Calculated properties

We ran HSE on a thin (001)-oriented layer of RbF (thickness ≈ 11 Å, Ag substituted for the outermost Rb) and found that its electron affinity is 4.0 eV. When Cu<sub>3</sub>AgSO (R3m) is calculated with HSE, the calculated band gap is 2.2 eV. When PbCd<sub>4</sub>Se<sub>5</sub>(100) (Imm2) (4.4 Å slab) is calculated with optB88-vdW, the ionization energy is 5.8 eV. When TiPdSi<sub>2</sub>(100) (Pmn2<sub>1</sub>) (7.8 Å slab) is calculated with r²SCAN+rVV10 (remark: doubtful: it includes the strain energy of another functional's geometry), the surface energy is 1.4 J/m². When TiAuCu<sub>2</sub>(110) (P4/mmm) (8.9 Å slab) is calculated with rVV10, the magnetic moment is 0.1 μB per atom. We ran GGA-PBE on the (111) surface of L12 La3In (Pm-3m) (11.7 Å film) and found that its mean distance to the nearest neighbour is 3.428 Å, its distance between the film's outermost nuclei is 8.757 Å and its shortest distance between two atoms is 3.401 Å. We ran PBE0@PBE on alpha-PbO2-type GeO<sub>2</sub>(001) (Pbcn) (9.7 Å slab) and found that its ionization energy is 9.3 eV. We ran GGA-PBEsol on WAlN<sub>2</sub>(11-20) (P3m1) (4.5 Å slab) and found that its work function is 3.5 eV. Experiment gives Al3Ni (ε, Pnma) a formation enthalpy of -150.7 kJ/mol. We ran GGA-PBEsol on Al3Ni (Pm-3m) and found that its formation energy is -0.2 eV per atom. We ran revTPSS on the point defect Mo<sub>Hf</sub> in HfZrCN (P3m1) (substitution level 1/9) and found that its density of states within about 0.4 eV of the Fermi level is 0.314 states/eV per atom. When the neutral point defect V<sub>Ti</sub> in HfZrTiN<sub>3</sub> (Imm2) (30-atom simulation cell, with respect to the elemental phases) is calculated with GGA-PBE (remark: doubtful: it includes the strain energy of another functional's geometry), the formation energy is 2.2 eV. When a thin (010)-oriented layer of ordered Sn<sub>0.5</sub>Si<sub>0.5</sub>O<sub>2</sub> (thickness ≈ 10 Å, indexed as {110} in the underlying tetragonal cell, Se substituted for the outermost O) is calculated with GGA-PBE, the work function is 5.2 eV. When the (001) surface of Ruddlesden-Popper Ba2PbO4 (I4/mmm) (13.4 Å film) is calculated with SevenNet-l3i5+D3(BJ) (machine-learned potential), the surface energy is 0.7 J/m². When a 2D sheet of NbMoS<sub>4</sub> (C2/m) (layer number N = 1) is calculated with DFT-LDA, the density of states within about 0.2 eV of the Fermi level is 0.502 states/eV per atom. When the point defect Ga<sub>Al</sub> in CaAl<sub>2</sub>Si<sub>2</sub> (P-3m1) (with 8.33% gallium) is calculated with GGA-PBEsol, the density of states within about 0.4 eV of the Fermi level is 0.154 states/eV per atom. We ran optB88-vdW on Sn substituting for Fe (site 1 of 2) in BiFe2AlO6 (R3) (1 in 8) (remark: doubtful: it includes the strain energy of another functional's geometry) and found that its substitution energy is 0.5 eV. When the neutral point defect V<sub>N</sub> (site 6 of 8) in In<sub>3</sub>Ga<sub>2</sub>Al<sub>3</sub>N<sub>8</sub> (P3m1) (48-atom host supercell) is calculated with GGA-PBEsol, the calculated widest gap near the Fermi level is 0.614 eV and the calculated gap between filled and empty levels is 0.000 eV. We ran r²SCAN on the point defect Be<sub>Al</sub> in wurtzite AlAs (substitution level 1/18) (remark: doubtful) and found that its substitution energy is 1.5 eV. Experiment gives MnPt3 (Pm-3m) a saturation moment per atom of 1.03 μB (Cu3Au type, 77 K). When L12 MnPt3 (Pm-3m) is calculated with GGA-PBE, the magnetic moment is 1.1 μB per atom. When the point defect S<sub>Se</sub> (next to 3 Ti) in TiPtSe<sub>4</sub> (P-3m1) (substitution level 1/16) is calculated with PBE+D3(BJ), the substitution energy is -0.4 eV. When TiO2 (Pbcn) is measured, the band gap is 3.18 eV (powder, nanostructure, valence-loss EELS and UV-VIS diffuse reflectance). We ran HSE on P substituting for O in TiO2-II (Pbcn) (1 in 16) and found that its calculated widest gap near the Fermi level is 1.360 eV, its calculated gap between filled and empty levels is 0.903 eV, its net spin moment of the cell is 1 μB and its largest spin moment on one atom is 0.436 μB. We ran GFN1-xTB (tight binding) on Sn2GeSi (R-3m) and found that its elastic constant C44 is 15.70 GPa. When the point defect I<sub>S</sub> in CuBiSCl<sub>2</sub> (Cmcm) (substitution level 1/6) is calculated with MACE-MPA-0+D3(BJ) (machine-learned potential), the substitution energy is 0.4 eV. We ran DFT-LDA on a thin (111)-oriented layer of Pd (thickness ≈ 11 Å, Co substituted for the outermost Pd) and found that its magnetic moment is 1.0 μB per atom.